Simulation summary

QSGW gives zincblende MgTe a calculated smallest direct gap of 4.489 eV. When it is measured, the band gap is 3.5 eV (quoted in the Experimental column of Table 1).
rev-vdW-DF2 predicts that BaZrS3 (space group Cmmm) has a calculated smallest direct gap of 0.663 eV. Experiment gives BaZrS3 (orthorhombic perovskite, Pnma) a band gap of 1.96 eV (single crystal, 80 K, photoluminescence).
GFN1-xTB (tight binding) predicts that AlB3P4 (space group R3m) has a calculated smallest direct gap of 0.421 eV.
GGA-PBEsol gives tetragonal Rb₂TeO₂F₄ (space group I4/m, #87) (uniaxial strain ε = -2.4% along [001]) a calculated smallest direct gap of 3.293 eV.